| Crystal | Space group | Case | Method | Remark | Result | experiment |
|---|---|---|---|---|---|---|
| ordered Hf0.2Zr0.8C(110) slab | I4/mmm, No. 139 | 9.3 Å thick layer | PBEsol | - | electron work function 4.1 eV | - |
| hafnium platinum germanide HfPtGe | Pnma, No. 62 | (001) facet, 11.5 Å thick layer | LDA | doubtful: it includes the strain energy of another functional's geometry | specific surface energy 2.5 J m⁻² | - |
| hafnium tantalum boride HfTaB4 | P6/mmm, No. 191 | (11-20) facet, 4.7 Å thick layer | PBEsol | - | electron work function 4.8 eV | - |
| Cd6ZnHg3Se2Te8 | Pm | - | PBEsol | - | density 6.463 g/cc; average nearest-neighbor distance 2.722 Å; lattice constant a 7.807 Å; unit-cell edge length b 4.510 Å; c-axis lattice parameter 18.58 Å; lattice angle β of the conventional cell 98.07 ° | - |
| BaSrCdHg3 | R3m | - | PBEsol | - | formation energy per atom -0.4 eV per atom | - |
| Al-Ni compound Al4Ni | C2/m, No. 12 | - | PBEsol+DMFT | - | max. long-lived d moment (PM state) 0.016 Bohr magnetons; max. instantaneous d moment 0.939 Bohr magnetons; mass enhancement factor 1.030 | - |
| HfS2Cl2 | C2/m, No. 12 | freestanding sheet, 1L | optB86b-vdW | doubtful: it includes the strain energy of another functional's geometry | formation energy per atom -1.5 eV per atom | - |
| SrFeO6I | P312, No. 149 | neutral oxygen vacancy defect, supercell of 27 atoms | AM05+U | not the ground state | total spin moment m_s of the cell 15 Bohr magnetons; largest on-site spin moment 4.266 Bohr magnetons | - |
| cadmium bromide | R-3m, No. 166 | - | HSE12s | - | theoretical minimum direct band gap 4.236 eV | - |
| Mg2YPd | Cmcm | Cu substituting for Pd, 1 in 6 | AM05 | - | N(E) within ~0.4 eV of E_F 0.582 states/eV per atom | - |
| Rh-Co compound Rh4Co | I4/m, No. 87 | - | HSE06 | doubtful: it includes the strain energy of another functional's geometry | formation energy per atom -0.1 eV per atom | - |
| Rb2AsH | Cmcm, No. 63 | cesium incorporated on the rubidium sublattice, substitution level 1/16 | HSE06 | - | theoretical max. energy gap near E_F 1.600 eV; theoretical HOMO-LUMO energy gap ΔE_HL 1.600 eV | - |
| NaNpCO5 | Pmn2_1, No. 31 | - | HSE06 | - | theoretical band gap 4.0 eV | - |
| PtVMoSe6 | Cm | - | r²SCAN+rVV10 | - | mean interlayer d-spacing 5.783 Å | - |
| CsNaPb2Br6 | R3 | neutral Na interstitial, 30-atom cell | DD-PBE0 | doubtful | total spin moment m_s of the cell 0.500 Bohr magnetons; largest on-site spin moment 0.069 Bohr magnetons | - |
| ScPt2Ga7 | Fmmm | - | r2SCAN | - | lattice constant a 5.929 Å; unit-cell edge length b 5.939 Å; c-axis lattice parameter 19.61 Å | - |
| Ni-Cu-Al compound NiCu2Al2 | R3m, No. 160 | - | r2SCAN | - | lattice constant a 2.682 Å; c-axis lattice parameter 30.27 Å | - |
| InGa2P2Sb(010) slab | Imm2, No. 44 | 8.2 Å thick layer | HSEsol | - | theoretical band gap 0.8 eV | - |
| Mg3Cd3S2Te4 | P1, No. 1 | neutral tellurium-on-cadmium antisite defect (site 1 of 3), supercell size: 36 atoms, reference: pure elements | r²SCAN+D3(BJ)-ATM | - | formation enthalpy 2.6 eV | - |
| ordered In0.625Ga0.375Te0.5Se0.5 | Cm, No. 8 | - | HSE06+D3(BJ) | - | theoretical band gap 0.9 eV | - |
| Ti2Ni | Fd-3m | Mg substituting for Ti (14-fold site), 1 in 16 | PBEsol | - | substitution energy 0.3 eV | - |
| titanium niobium antimonide Ti2NbSb | P4/mmm, No. 123 | (110) facet, 12.2 Å thick layer | r2SCAN | - | N(E) within ~0.2 eV of E_F 0.817 states/eV per atom | - |
| Ti3TaMn2 | P4/mmm | (101) surface, 11.3 Å film | PBEsol | - | specific surface energy 2.6 J m⁻² | - |
| yttrium orthoaluminate | Pmc2_1, No. 26 | - | SevenNet-l3i5 (machine-learned potential) | - | volume per atom 11 Å³ per atom | YAlO3 (P63/mmc): volume = 12.34 Å³/atom (diffraction) |
| Ta-W-Mo compound Ta3WMo2 | Cmmm, No. 65 | (100) facet, 4.6 Å thick layer | PET-OMAD-S (machine-learned potential) | - | specific surface energy 2.8 J m⁻² | - |
| TiNiSi-type MnNiGe(010) slab | - | 5.4 Å thick layer | PBEsol | - | specific surface energy 2.1 J m⁻² | - |
| Mn-Ag-Al compound MnAgAl2 | P4/mmm, No. 123 | (110) facet, 9.8 Å thick layer | PBEsol | - | magnetic moment 0.6 Bohr magnetons per atom | - |
| GdV4Mn3O12 | Im-3 | Ni substituting for Mn, 1 in 6 | HISS | - | N(E) within ~0.4 eV of E_F 0.142 states/eV per atom; near-E_F spin polarization 99.99 %; total spin moment m_s of the cell 49 Bohr magnetons; largest on-site spin moment 7.005 Bohr magnetons | - |
| Nb-W-Mo compound Nb3WMo4 | P4/mmm, No. 123 | bismuth incorporated on the tungsten sublattice, substitution level 1/4 | PBEsol | - | substitution energy 2.8 eV | - |
| Mg-La-Y-Al compound MgLaYAl | - | film with its surfaces parallel to the (110) planes, ~8 Å thick, outermost La replaced by Ce | PBEsol+SOC | - | theoretical band gap 0.0 eV | - |
| Hf-Rh-Pt-Al compound HfRhPtAl | I-4m2, No. 119 | tantalum incorporated on the hafnium sublattice, substitution level 1/8 | r2SCAN | - | substitution energy 1.3 eV | - |
| Ag2In | P-62m | - | PBEsol | doubtful: the k-mesh, or the interpolation on it, may be too coarse | N(E) within ~0.4 eV of E_F 0.272 states/eV per atom | - |